According to r²SCAN+rVV10, monoclinic Sr$_{3}$Rh$_{2}$Sb$_{4}$ [C2/m] has a ρλ along the worst axis of 126 ×10⁻¹⁶ Ω m².

According to r2SCAN, hexagonal LaNi$_{3}$PdB [P6/mmm] has an imaginary dielectric function ε$_{2}$ (interband only) at 0.5 eV of 51, an imaginary dielectric function ε$_{2}$ (interband only) at 0.75 eV of 39, an imaginary dielectric function ε$_{2}$ (interband only) at 1 eV of 39, an imaginary dielectric function ε$_{2}$ (interband only) at 1.25 eV of 36, an imaginary dielectric function ε$_{2}$ (interband only) at 1.5 eV of 22 and an imaginary dielectric function ε$_{2}$ (interband only) at 2 eV of 23.

According to r2SCAN, Mg4Ag15Sn [P4/mmm] has an imaginary dielectric function ε$_{2}$ (interband only) at 3 eV of 5.3 and an imaginary dielectric function ε$_{2}$ (interband only) at 5 eV of 3.6.

At the r2SCAN level, orthorhombic YPd$_{4}$Si [Cmmm] shows a Pd–Si nearest-neighbor distance of 2.51 Å and an Y–Pd nearest-neighbor distance of 2.88 Å.

At the r2SCAN level, β-Ti3Au [Pm-3n] shows a mean Ti Bader volume of 12.7 Å3 and a mean Au Bader volume of 27.6 Å3.

According to r2SCAN, Mg5In5Ga2 [C2/m] has an In-5s N(E$_{F}$) per eV per In atom of 0.12, an In-5p N(E$_{F}$) per eV per In atom of 0.40, a Ga-4s N(E$_{F}$) per eV per Ga atom of 0.13 and a Ga-4p N(E$_{F}$) per eV per Ga atom of 0.36.

According to r2SCAN, Al2Ge2O7 [C2/c] has a m* of holes at 12° from the c-axis of 3.6 m0, a hole effective mass along the b axis of 5.2 m0 and a hole effective mass at 12° from the normal to the bc plane of 12 m0.

At the r2SCAN level, GeNb2O6 [R3m] shows an elastic shear modulus of 47.7 GPa, a modulus of elasticity of 115 GPa, a Poisson's ratio σ of 0.20, a density ρ of 4.81 g/cc, a bulk modulus of 60.1 GPa and an elastic anisotropy index Aᵁ of 0.72.

At the r²SCAN+U level, BiCrNbO6 [Cmm2] shows an incompressibility of 186 GPa.

According to r2SCAN, LaZrIr [P4/nmm] has a La-5d N(E$_{F}$) per eV per La atom of 1.33, a La-4f N(E$_{F}$) per eV per La atom of 0.11, a Zr-4d N(E$_{F}$) per eV per Zr atom of 0.94 and an Ir-5d N(E$_{F}$) per eV per Ir atom of 0.34.

At the r2SCAN level, tetragonal Sc$_{3}$FePd$_{2}$ [P4/mmm] shows an ε$_{1}$ at 633 nm of -4.6 and an imaginary part of the dielectric function at 633 nm of 11.

At the r2SCAN level, tetragonal Ti$_{3}$Co$_{2}$In [P4/mmm] shows a density of states at the Fermi energy of 0.51 per eV per atom.

At the r2SCAN level, orthorhombic Mg$_{8}$RuPt$_{2}$ [Immm] shows a Drude plasma frequency of 4.52 eV, an RMS Fermi velocity of 5.83 ×10⁵ m/s, a figure of merit ρ$_{0λ}$ of 15.2 ×10⁻¹⁶ Ω m², a min. plasma freq. of 3.38 eV, an ω$_{p}$,max of 5.17 eV and a ρ$_{0λ}$ along the best axis of 11.5 ×10⁻¹⁶ Ω m².

At the r²SCAN+rVV10 level, AgPdTe4 [P2/m] shows a density of states at the Fermi energy of 0.47 per eV per atom.

At the r2SCAN level, tetragonal Ba$_{2}$SrZn [P4mm] shows a magnitude of the Zn quadrupole coupling constant of 3.65 MHz and a highest-frequency Zn NQR line of 1.10 MHz.

According to r2SCAN, Pt3SnBi2 [Cmcm] has a Drude plasma frequency of 4.81 eV, an RMS Fermi velocity of 6.85 ×10⁵ m/s, a figure of merit ρ$_{0λ}$ of 15.5 ×10⁻¹⁶ Ω m², a min. plasma freq. of 4.74 eV, an ω$_{p}$,max of 4.87 eV and a ρ$_{0λ}$ along the best axis of 14.9 ×10⁻¹⁶ Ω m².

According to r2SCAN, Mg2GaSbN4 [Pmn21] has a magnitude of the Ga quadrupole coupling constant of 6.02 MHz, a highest-frequency Ga NQR line of 3.07 MHz, a main component V$_{zz}$ of the EFG tensor at Sb of 2.76 ×10²¹ V/m², a η$_{Q}$(Sb) of 0.82, a magnitude of the Sb quadrupole coupling constant of 36.2 MHz and a highest-frequency Sb NQR line of 9.86 MHz.

At the r2SCAN level, Ir4PdGa5 [P4/mmm] shows a volume of 14.0 Å³ per atom.

At the r2SCAN level, tetragonal Mg$_{3}$In$_{6}$Ga$_{2}$ [I4/mmm] shows a volume of 24.3 Å³ per atom.

At the r2SCAN level, Pd6AgZn2 [Fmmm] shows an optical reflectivity R at 450 nm of 53 %, an optical reflectivity R at 550 nm of 59 %, an optical reflectivity R at 633 nm of 61 % and an optical reflectivity R at 650 nm of 62 %.

At the r²SCAN+U+rVV10 level, triclinic C$_{6}$H$_{14}$Cr$_{3}$N$_{2}$O$_{10}$ [P-1] shows a volume of 9.1 Å³ per atom. Experiment gives it a volume of 9.85 Å³/atom (273 K, diffraction).

At the HSE06 level, NaZn(SO4)F [C2/c] shows a calculated bandgap energy of 6.66 eV.

According to r2SCAN, trigonal YSc$_{3}$Cu$_{8}$ [P3m1] has a shortest Cu–Cu distance of 2.49 Å, a Sc–Cu nearest-neighbor distance of 2.80 Å and an Y–Cu nearest-neighbor distance of 2.97 Å.

According to HSE06, rhombohedral CaLa$_{2}$MnO$_{6}$ [R-3] has a calculated bandgap energy of 4.22 eV.

At the r2SCAN level, monoclinic CuZn$_{2}$F$_{8}$ [C2/m] shows a Drude plasma frequency of 1.60 eV, an RMS Fermi velocity of 2.33 ×10⁵ m/s, a figure of merit ρ$_{0λ}$ of 46.3 ×10⁻¹⁶ Ω m², a min. plasma freq. of 0.38 eV, an ω$_{p}$,max of 2.24 eV and a ρ$_{0λ}$ along the best axis of 25.1 ×10⁻¹⁶ Ω m².

At the r²SCAN+rVV10 level, orthorhombic Cr$_{2}$Se$_{2}$BrCl [Pmm2] shows a volume magnetization μ$_{0M}$ of 0.52 T.

According to r²SCAN shifted to the HSE06 gap, monoclinic BaW$_{2}$O$_{4}$(PO$_{4}$)$_{2}$ [P2$_{1}$/c] has a refractive index n (λ → ∞) of 1.85, an optical permittivity ε$_{opt}$ of 3.43, an optical constant n at 589 nm of 1.89, a zero-frequency electronic birefringence Δn(0) of 0.142, a birefringence value (Δn) at λ = 589 nm of 0.153 and an Abbe number (ν$_{d}$) of 38.

According to r²SCAN+rVV10, monoclinic Cd$_{3}$Te$_{2}$Se [Cc] has a band gap pressure coefficient of 60.3 meV/GPa, a calculated dE_g/d ln V of -2.79 eV, a calculated logarithmic volume derivative of the minimum direct bandgap of -2.79 eV and a bulk modulus of 46.2 GPa.

According to r2SCAN, orthorhombic Rb$_{2}$Bi(IO$_{3}$)$_{5}$ [Aem2] has a Pugh ratio (K/G) of 1.89, a speed of sound (longitudinal) of 3.08 km s⁻¹, a transverse acoustic velocity of 1.71 km s⁻¹, a mean acoustic wave velocity of 1.91 km s⁻¹, a Debye temperature (Θ$_{D}$) of 219 K and a κ$_{L}$,min of 0.54 W/(m K).

According to r2SCAN, LiAc2TcO6 [P21/c] has a volume of 12.8 Å³ per atom.

According to r2SCAN, TiVCo [Cmcm] has an avg. spin mag. moment per Co (own + induced) of 0.82 Bohr magnetons.

According to HSE06, tetragonal CuFeI$_{4}$ [I-4] has a largest sphere-integrated Fe moment magnitude of 3.87 Bohr magnetons and a largest sphere-integrated I moment magnitude of 0.11 Bohr magnetons.